Computed values

With r²SCAN, we obtain for orthorhombic B<sub>4</sub>O<sub>3</sub>N<sub>2</sub> (Fdd2) a bulk modulus B<sub>0</sub> of 75 GPa.
Calculations on Mn7SiO12 (I41/acd) with r²SCAN+U yield a bulk modulus B<sub>0</sub> of 183 GPa.
With r²SCAN, we obtain for monoclinic BiRuO<sub>4</sub> (C2/c) a bulk modulus B<sub>0</sub> of 104 GPa.
Calculations on orthorhombic RbBa<sub>2</sub>BiTe (Pnma) with r²SCAN+rVV10 yield a bulk modulus B<sub>0</sub> of 20 GPa.
With r²SCAN, we obtain for anti-K2NiF4-type Ca<sub>4</sub>As<sub>2</sub>O a bulk modulus B<sub>0</sub> of 62 GPa.
With r²SCAN+U, we obtain for CsSrFe3O6 (Pca21) a bulk modulus B<sub>0</sub> of 59 GPa.
Calculations on ZnAl2SnAs4 (I-42m) with r²SCAN yield a bulk modulus B<sub>0</sub> of 69 GPa.
Calculations on monoclinic FeIn<sub>2</sub>Te<sub>4</sub> (Cm) with r²SCAN yield a bulk modulus B<sub>0</sub> of 26 GPa.
Calculations on B2 TiZn (Pm-3m) with PBEsol yield a bulk modulus B<sub>0</sub> of 128 GPa.
Calculations on orthorhombic K<sub>2</sub>BaBi<sub>3</sub>MnFe<sub>5</sub>O<sub>15</sub> (Pmmn) with r²SCAN yield a bulk modulus B<sub>0</sub> of 124 GPa.
With r²SCAN, we obtain for trigonal BaCaSn<sub>4</sub> (P-3m1) a bulk modulus B<sub>0</sub> of 39 GPa.
With r²SCAN, we obtain for trigonal CoMnCr<sub>2</sub>Te<sub>6</sub> (P-31m) a bulk modulus B<sub>0</sub> of 42 GPa.
With r²SCAN, we obtain for BiFe2SbO6 (Cmc21) a bulk modulus B<sub>0</sub> of 68 GPa.
Calculations on MoPO4 (No. 63) with r²SCAN+U yield a bulk modulus B<sub>0</sub> of 117 GPa.
Calculations on BiPtRhIrO6 (C2) with r²SCAN yield a bulk modulus B<sub>0</sub> of 116 GPa.
Calculations on orthorhombic Ni<sub>2</sub>CrS<sub>4</sub> (Imma) with r²SCAN yield a bulk modulus B<sub>0</sub> of 86 GPa.
With r²SCAN, we obtain for Ba2Ag(PO4)2 (C2/m) a bulk modulus B<sub>0</sub> of 62 GPa.
Calculations on cubic Na<sub>3</sub>Co(CO<sub>3</sub>)<sub>2</sub>Cl (Fd-3) with r²SCAN+U yield a bulk modulus B<sub>0</sub> of 55 GPa.
With r²SCAN, we obtain for monoclinic Zr<sub>3</sub>Nb<sub>4</sub>N<sub>8</sub> (Cm) a bulk modulus B<sub>0</sub> of 263 GPa.
Calculations on rhombohedral Ba<sub>2</sub>Hg<sub>6</sub>Sc<sub>3</sub>CrOs<sub>4</sub>O<sub>24</sub> (R-3) with r²SCAN+rVV10 yield a bulk modulus B<sub>0</sub> of 189 GPa.
Calculations on monoclinic vanadium dioxide (C2/c) with r²SCAN+U yield a bulk modulus B<sub>0</sub> of 102 GPa. Measurements on VO2 (monoclinic M1, P21/c) find a bulk modulus of 213 GPa (300 K, high-pressure powder XRD).
With r²SCAN+rVV10, we obtain for triclinic MoH<sub>2</sub>F<sub>8</sub> (P1) a bulk modulus B<sub>0</sub> of 12 GPa.
Calculations on rhombohedral ZrNb<sub>3</sub>C<sub>4</sub> (R-3m) with r²SCAN yield a bulk modulus B<sub>0</sub> of 291 GPa.
Calculations on tetragonal Nb<sub>5</sub>GaSb<sub>2</sub> (I4/mcm) with r²SCAN yield a bulk modulus B<sub>0</sub> of 174 GPa.